HfTi<sub>2</sub>N<sub>3</sub> (No. 15) was studied in MACE-MPA-0 (machine-learned potential), where its mean atomic volume equals 10 Å^3/atom.

Th3Si2 (P4/mbm) was studied in r²SCAN, where its mean atomic volume equals 26 Å^3/atom. Experiment gives it a volume of 25.50 Å³/atom (diffraction).

Within GGA-PBEsol, TaNSe (No. 14) is found to have a mean atomic volume of 14 Å^3/atom.

Within PET-MAD-S 1.6 (machine-learned potential), zincblende indium(III) phosphide (No. 216) is found to have a mean atomic volume of 26 Å^3/atom. Measurements on it find a volume of 25.03 Å³/atom (diffraction).

rhombohedral antimony (No. 166) was studied in PET-OMat-S (machine-learned potential), where its mean atomic volume equals 32 Å^3/atom. Experimentally, it has a volume of 30.20 Å³/atom (diffraction).

AlYO3 (P3m1) was studied in SevenNet-0 (machine-learned potential), where its mean atomic volume equals 13 Å^3/atom. In experiments on AlYO3 (P63/mmc), the volume is 12.34 Å³/atom (diffraction).

Within Stillinger-Weber (force field), Zn2Cd3S3Se2 (Cm) is found to have a mean atomic volume of 24 Å^3/atom.

Within GGA-PBEsol, L10 NiFe (No. 123) is found to have a mean atomic volume of 11 Å^3/atom. Experiment gives NiFe (P4/mmm) a volume of 11.49 Å³/atom (diffraction).

Al2InGaO6 (R3) was studied in GGA-PBEsol, where its mean atomic volume equals 10 Å^3/atom.

Within MACE-MPA-0 (machine-learned potential), SrFePdGe2 (I-4m2) is found to have a mean atomic volume of 19 Å^3/atom.

Within GGA-PBEsol, HfZrCo<sub>2</sub>Ni<sub>2</sub>Si<sub>4</sub> (No. 12) is found to have a mean atomic volume of 13 Å^3/atom.

Within PET-MAD-S 1.6 (machine-learned potential), IrMoO<sub>5</sub> (No. 6) is found to have a mean atomic volume of 13 Å^3/atom.

Within PET-OMAD-S (machine-learned potential), orthorhombic magnesium silicon nitride is found to have a mean atomic volume of 11 Å^3/atom.

Within GGA-PBEsol, chalcopyrite BeSiAs<sub>2</sub> (No. 122) is found to have a mean atomic volume of 19 Å^3/atom.

Hf<sub>2</sub>SSe<sub>2</sub>Te (No. 6) was studied in r²SCAN+rVV10, where its mean atomic volume equals 26 Å^3/atom.

Within GGA-PBEsol, SrHfTa2O8 (Cm) is found to have a mean atomic volume of 13 Å^3/atom.

titania-II was studied in Buckingham (force field), where its mean atomic volume equals 10 Å^3/atom. As measured, TiO2 (P42/mnm) has a volume of 10.41 Å³/atom (diffraction).

Within SevenNet-0 (machine-learned potential), HfZrNbN3 (C2) is found to have a mean atomic volume of 12 Å^3/atom.

Within GGA-PBEsol, C40 niobium disilicide is found to have a mean atomic volume of 14 Å^3/atom. In experiments on it, the volume is 14.60 Å³/atom (diffraction).

Mg<sub>2</sub>SiGeO<sub>6</sub> (No. 8) was studied in RPBE, where its mean atomic volume equals 11 Å^3/atom.

Within PBEsol+D3(BJ), calcium sulphate (No. 216) is found to have a mean atomic volume of 25 Å^3/atom. In experiments on CaSO4 (Cmcm), the volume is 12.63 Å³/atom (diffraction).

SnSSe (Cm) was studied in PBEsol+D3(BJ), where its mean atomic volume equals 23 Å^3/atom.

Within MACE-MPA-0 (machine-learned potential), CaTi<sub>2</sub>O<sub>4</sub> (No. 63) is found to have a mean atomic volume of 11 Å^3/atom. When it is measured, the volume is 10.87 Å³/atom (diffraction).

Nb<sub>6</sub>AlGa (No. 200) was studied in r²SCAN, where its mean atomic volume equals 17 Å^3/atom.